compound; space group; functional; G-modulus [GPa]; Young's modulus E [GPa]; measured
CrB2; P63/mmc; DFT (PBE); 223; 523; CrB2 (P6/mmm): shear modulus 175 GPa (single crystal, 300 K, rectangular parallelepiped resonance), Young's modulus 540 GPa
Ta9H7; Imm2; r2SCAN meta-GGA; 71; 192; -
CdCaSrSb2; Cmc21; r2SCAN+rVV10; 26.5; 65.2; -
OsCoW2B2; Pmc21; r2SCAN meta-GGA; 159; 414; -
Os2CeB2; Fddd; DFT (PBE); 58.2; 159; -
YPdGa; Pnma; DFT (PBE); 25.4; 70; -
Na-ordered P2-Co2NaO4; -; r2SCAN+rVV10; 53; 136; -